First-principles data

rhombohedral GaAlN2 in R3m, No. 160 / PBEsol on HSE06 bands + SOC / electron mobility at 300 K (mean over directions) 1291 cm²/(V s) / electron mobility at 300 K (in the basal plane) 1287 cm²/(V s) / electron mobility at 300 K (along c) 1300 cm²/(V s) / electron mobility at 300 K (in the strained plane, on average) 1287 cm²/(V s) / electron mobility at 300 K (normal to the strained plane) 1300 cm²/(V s) / hole mobility at 300 K (mean over directions) 61.14 cm²/(V s); vs lab value: Al0.5Ga0.5N (alloy, P63mc): electron mobility 33.6 cm²/(V s) (film, doped, 1.4e+18 carriers per cm³, 295 K, Hall mobility, van der Pauw Hall effect), electron mobility 74 cm²/(V s) (film, 4.4e+18 carriers per cm³, n-type, Si-In co-doped); Al0.5Ga0.5N (alloy, wurtzite, P63mc): hole mobility 2.7 cm²/(V s) (film, 2.2e+17 carriers per cm³, p-type, Mg-doped, on AlN/sapphire template)
cubic HfPtSi in F-43m, No. 216, biaxially strained by +1.5% in the (111) plane / GGA-PBEsol / volume 19 Å³ per atom; vs lab value: unstrained HfPtSi (Pnma): volume 15.91 Å³/atom (diffraction)
MgHg in Pm-3m / PET-OMAD-S (machine-learned potential) / shear modulus (Hill average) 15.02 GPa / Young's modulus (Hill average) 41.13 GPa / elastic constant C11 63.44 GPa / elastic constant C12 46.83 GPa / elastic constant C44 22.33 GPa / Poisson's ratio (Hill average) 0.369
breithauptite (NiSb), under uniaxial strain of -3% in the [0001] direction / GGA-PBEsol / density of states within about 0.2 eV of the Fermi level 0.543 states/eV per atom / mean Fermi velocity 5.877 10⁵ m/s / Drude plasma energy (mean over directions) 6.445 eV / Drude plasma energy (in the basal plane) 6.748 eV / Drude plasma energy (along c) 5.792 eV / resistivity times mean free path, ρλ (mean over directions) 8.957 10⁻¹⁶ Ω m²
InBP2 in P3m1, on the lattice of GaBP2 / PET-OMAD-S (machine-learned potential) / lowest optical phonon at the zone centre (negative if imaginary) 17.04 cm⁻¹
Zn2SSe in P-4m2 / GGA-PBEsol (remark: without LO-TO splitting) / highest zone-center phonon 287 cm⁻¹
tetragonal WGeSi in I4mm, No. 107 / rSCAN / formation energy -0.1 eV per atom
B3 AlAs / GGA-PBEsol / density 3.691 g/cm³ / mean distance to the nearest neighbour 2.460 Å / lattice constant a 5.681 Å / mean distance from the As site to its 4 nearest neighbours 2.460 Å; vs lab value: density 3.7 g/cm³, a = 5.661 Å (zincblende, 298 K)